Simulation summary

r2SCAN predicts that RbK2NaBr4 (space group P2/m) (+3% biaxial strain in the (001) plane) has a total (electronic + ionic) dielectric constant of 8.0.
r2SCAN gives NiAs-type TiAs (space group P63/mmc) (+1.5% shear strain between [11-20] and [1-100]) a mean nearest-neighbour distance of 2.598 Å, a shortest Ti nearest-neighbour distance of 2.598 Å and a largest Ti–ligand distance in the first coordination shell of 2.607 Å.
PBEsol predicts that dipalladium silicide (space group P4/nmm) has a softest optical mode frequency at q = 0 (negative if unstable) of 72.62 1/cm, a c-axis electron-phonon resistivity at 300 K of 21.79 μΩ cm, an electron-phonon coupling strength λ of 0.204 and an electron mean free path (EMFP) at 300 K of 16.81 nm. Experiment gives Pd2Si (Fe2P type, P-62m) a resistivity of 13.7 μΩ cm (single crystal, along c, 298 K).
PET-MAD-S 1.6 (machine-learned potential) predicts that Nb2O5 (space group Pmmn) has a volume of 14.0 Å³ per atom. As measured, Nb2O5 (C2/c) has a volume of 11.91 Å³/atom (diffraction).
r²SCAN+D4 predicts that InAlAsSb (space group Pmm2) has a volume of 28.3 Å³ per atom.
r2SCAN gives ordered Cd0.75Zn0.25S (space group P-43m) (at 1.5 gigapascals) a directionally averaged lattice thermal conductivity κL at 300 K of 9.350 W/(m K) and an orientation-averaged phonon thermal conductivity at 300 K for isotopically pure material of 9.837 W/(m K).
PET-MAD-S 1.6 (machine-learned potential) gives Cd5S2Se2Te (space group Imm2) a bulk elastic modulus of 50 GPa.
PBEsol predicts that CsLiTe (space group P4/nmm) has an orientationally averaged effective hole mass (harmonic average) of 0.699 m_0, a polycrystalline shear modulus in the Voigt-Reuss-Hill approximation of 9.76 GPa, a polycrystalline Young's modulus (Hill) of 24.66 GPa, a C11 of 33.58 GPa and a C12 of 8.15 GPa.
HSE06 gives Mg2Sc2MoWO8 (space group C2/m) (at 5 GPa) (remark: not the ground state) a largest Mg–ligand distance in the first coordination shell of 1.964 Å and a change in cell volume of -2.856 %.
PBEsol gives RbMg4P2As (space group P4/mmm) (remark: without LO-TO splitting) a highest optical phonon frequency at Γ of 346 1/cm.
HSE06+D3 gives YTeBr (space group Pmmn) a unit-cell edge length a of 4.222 Å, a lattice parameter b of 6.079 Å, a cell parameter along the c axis of 8.269 Å, a crystallographic density Dx of 4.639 g cm⁻³, a mean nearest-neighbour distance of 2.887 Å and a shortest Y nearest-neighbour distance of 2.808 Å.
PET-OMat-S (machine-learned potential) predicts that GaAlAsSb (space group R3m) (biaxial ε∥ = -1%, (0001) plane) has a volume of 26.6 Å³ per atom.
MACE-MPA-0 (machine-learned potential) gives HfZrNi4B4 (space group Cmmm) a polycrystalline shear modulus in the Voigt-Reuss-Hill approximation of 131.8 GPa, a polycrystalline Young's modulus (Hill) of 326.3 GPa, a highest phonon frequency at q = 0 for the cell used in the calculation of 509.2 1/cm, an energy of mixing ΔE_mix (reference states: HfNi2B2 and ZrNi2B2, both in space group I4/mmm) of 0.206 meV/atom, a Hill-averaged Poisson ratio of 0.238 and a vL (polycrystal) of 6.610 km s⁻¹.
MACE-MPA-0 (machine-learned potential) predicts that V2MoMn (space group F-43m) has a softest optical mode frequency at q = 0 (negative if unstable) of 218.7 1/cm.
r²SCAN+D3(BJ)-ATM gives ordered Zn0.5Hg0.5S (space group Pmn21) (remark: doubtful) an average high-frequency dielectric constant of 6.872 and a directionally averaged long-wavelength refractive index of 2.621.
PET-OMat-S (machine-learned potential) predicts that RbKS (space group F-43m) has a polycrystalline shear modulus in the Voigt-Reuss-Hill approximation of 7.43 GPa, a polycrystalline Young's modulus (Hill) of 19.43 GPa, a C11 of 30.68 GPa, a C12 of 9.99 GPa, a C44 of 5.93 GPa and a Hill-averaged Poisson ratio of 0.308.
r2SCAN gives ZrGa2-type TiAl2 a unit-cell edge length a of 3.914 Å, a lattice parameter b of 12.08 Å, a cell parameter along the c axis of 3.990 Å, a crystallographic density Dx of 3.587 g cm⁻³, a mean nearest-neighbour distance of 2.720 Å and a shortest Ti nearest-neighbour distance of 2.720 Å. Measurements on it find a = 3.959, b = 12.094 Å (diffraction, on the paper's own axes). Measurements on TiAl2 (I41/amd) find a density of 3.512 g/cm³ (X-ray density).
PET-OMat-S (machine-learned potential) gives Sc3NiGa3Si2 (space group P-62m) a formation energy of -0.68 eV atom⁻¹.
MACE-MPA-0 (machine-learned potential) gives LaInN (space group P4/nmm) a softest optical mode frequency at q = 0 (negative if unstable) of 18.64 1/cm.
BEEF-vdW predicts that HfZr3Ir4As4 (space group P-43m) has a formation energy of -0.85 eV atom⁻¹.
r2SCAN predicts that Co5Al (space group Cmmm) has a softest optical mode frequency at q = 0 (negative if unstable) of 195.4 1/cm.
BEEF-vdW predicts that VSnS2Se2 (space group P-3m1) has a formation energy of -0.52 eV atom⁻¹.
vdW-DF2 predicts that MgPb3S2Se2 (space group Pmm2) has a formation energy of -0.83 eV atom⁻¹.
HSE06+BSE gives lithium metaniobate (space group P-1) a lowest direct exciton binding energy of 1.065 eV, a lowest bright exciton energy of 4.163 eV and a refractive index at 589 nm including excitonic effects of 2.173. Experimentally, LiNbO3 (R3c) has a refractive index of 2.29 (single crystal, at 633 nm, listed as n0).
HLE16 gives HfPbGe2O8 (space group P2/m) an orientationally averaged effective hole mass (harmonic average) of 2.101 m_0.
MACE-MPA-0+D3(BJ) (machine-learned potential) gives SrHgAsH (space group P3m1) a polycrystalline shear modulus in the Voigt-Reuss-Hill approximation of 27.47 GPa, a polycrystalline Young's modulus (Hill) of 69.73 GPa, a C11 of 103.2 GPa, a C12 of 42.33 GPa, a C13 of 30.16 GPa and a C33 of 61.41 GPa.
PBEsol+SOC gives Sr2CoAuP2 (space group P-6m2) (remark: doubtful) a net magnetization of 0.20 Bohr magnetons per atom.
r2SCAN predicts that Cu4SiP (space group R-3m) has a ρλ along the c-axis of 8.509 10⁻¹⁶ Ω m².
PBEsol predicts that Sc2PO (space group R-3m) has a formation energy of -2.18 eV atom⁻¹.
PBEsol gives alpha-trisilicon tetranitride (+6.75% shear deformation between [0001] and [11-20]) a total (electronic + ionic) dielectric constant of 8.3. As measured, unstrained Si3N4 (α, P31c) has a static permittivity of 7.68 (CVD, at 35 GHz, density 3.15 g/cm3).
HSE12 predicts that cadmium(II) selenide (space group P42/mnm) (+1.2% shear deformation between [110] and [001]) has a calculated minimum vertical band gap of 1.949 eV, an E(ε) − E(0) of 0.175 meV/atom and a τ_shear of 0.154 GPa. As measured, unstrained CdSe (α, P63mc) has a band gap of 1.74 eV (298 K).
PBEsol predicts that aluminium monoxycarbide (space group P-4m2) has an electron effective mass of 0.26 m_0.